* rhombohedral silver niobium oxide AgNbO3 (R3c, No. 161): DFT-r2SCAN calculated band gap Eg 2.35 eV; vs experiment: AgNbO3 (phase not stated): band gap = 2.8 eV (approximate)
* hexagonal V-Al compound VAl (P-6m2, No. 187): WC calculated band gap Eg 0.00 eV
* tetragonal barium titanium tin oxide Ba2TiSnO6 (P4/mmm, No. 123), -1.5% isotropic strain within the (110) plane: DFT-PBEsol calculated band gap Eg 1.85 eV
* trigonal HfSn3S2Se6 (P3m1, No. 156), +1.6% isotropic strain within the (0001) plane: GW (G0W0@PBEsol) calculated band gap Eg 1.07 eV
* cubic cesium cerium bromide Cs3CeBr6 (Fm-3m, No. 225), external pressure of 1.5 GPa: DFT-PBE calculated band gap Eg 0.00 eV
* GaB2As3 (P3m1): PBEsol+D3(BJ) calculated band gap Eg 0.00 eV
* zinc telluride ZnTe: GW (G0W0@PBE) calculated band gap Eg 2.30 eV; vs experiment: band gap = 2.2 eV (sphalerite)
* tetragonal sodium copper selenide NaCuSe (P4/nmm, No. 129), under uniaxial strain of +2.4% in the [110] direction: RPBE calculated band gap Eg 0.16 eV
* tetragonal Ba2Pd4PBi3 (P4mm, No. 99): vdW-DF-cx calculated band gap Eg 0.00 eV
* monoclinic SnGe2SiO8 (C2/m, No. 12): r2SCAN+rVV10 calculated band gap Eg 2.54 eV
* hafnium titanium oxide HfTiO6, atomically thin sheet: DFT-PBE calculated band gap Eg 2.05 eV
* monoclinic bismuth iron aluminum oxide Bi2FeAlO6 (C2/m, No. 12), external pressure of 8 GPa: PBE+U (remark: doubtful: the result may owe much to the strain of another method's geometry) calculated band gap Eg 0.00 eV
* tetragonal Al2AsSb (P-4m2, No. 115): B3LYP calculated band gap Eg 1.85 eV
* rhombohedral lithium hafnium molybdenum oxide Li2HfMoO6 (R3, No. 146), +0.8% isotropic strain within the (0001) plane: DFT-r2SCAN calculated band gap Eg 3.49 eV
* Li4NCl (R-3m), -2% biaxial strain in the (0001) plane: HSE06@PBE calculated band gap Eg 2.79 eV
* Cu2O (Pn-3m): PBE+D3 calculated band gap Eg 0.56 eV; vs experiment: band gap = 2.1 eV (298 K)
* BiScSTe2, atomically thin sheet: WC calculated band gap Eg 0.85 eV
* orthorhombic Te2Ta2S9 (Fdd2, No. 43): DFT-PBEsol calculated band gap Eg 0.87 eV
* CdZn3Se4 (Amm2): TPSS calculated band gap Eg 1.34 eV; vs experiment: CdZn3Se4 (alloy, F-43m): band gap = 2.46 eV (film, 15 K, photoluminescence)
* trigonal Hf2CN (P-3m1, No. 164): DFT-PBE calculated band gap Eg 0.00 eV
* rhombohedral magnesium indium aluminum oxide MgInAlO4 (R3m, No. 160), under uniaxial strain of +1% in the [1-100] direction: DFT-PBEsol calculated band gap Eg 2.55 eV
* tetragonal Mn-Fe-Pd compound MnFePd2 (I-4m2, No. 119): WC calculated band gap Eg 0.00 eV
* SbVC2, atomically thin sheet: DFT-PBEsol calculated band gap Eg 0.61 eV
* tetragonal lutetium indium telluride LuInTe2 (I4/mcm, No. 140): DFT-PBEsol calculated band gap Eg 0.00 eV
* orthorhombic Ga3AlSb2As2 (Pmm2, No. 25), +3% isotropic strain within the (100) plane: DFT-PBEsol calculated band gap Eg 0.00 eV
* trigonal cadmium zinc selenide CdZnSe2 (P3m1, No. 156): DFT-PBEsol calculated band gap Eg 0.66 eV; vs experiment: CdZnSe2 (alloy, F-43m): band gap = 2.1 eV (experimental value quoted from Adachi's 2009 compilation)
* trigonal tantalum tungsten molybdenum selenide Ta2WMoSe8 (P3m1, No. 156): DFT (LDA) calculated band gap Eg 0.00 eV
* Zr2CIn MAX phase (P63/mmc, No. 194): DFT-PBEsol calculated band gap Eg 0.00 eV
* monoclinic Tl2BiSbS4 (C2/m, No. 12): DFT-PBE (remark: doubtful: so small a gap may close between the k-points) calculated band gap Eg 0.04 eV
* rhombohedral hafnium zirconium sulfide Hf2ZrS6 (R-3, No. 148), +2.25% isotropic strain within the (0001) plane: PBE+D3(BJ) calculated band gap Eg 0.89 eV
* δ-AuSn, applied [0001]–[11-20] shear of +1.5%: DFT-PBEsol calculated band gap Eg 0.00 eV; vs experiment: unstrained AuSn (B8_1, P63/mmc): band gap = 0 eV (a metal, no gap)
* orthorhombic Pd8Ge3Si (Pmm2, No. 25), keeping the Ni8Ge3Si lattice: WC calculated band gap Eg 0.00 eV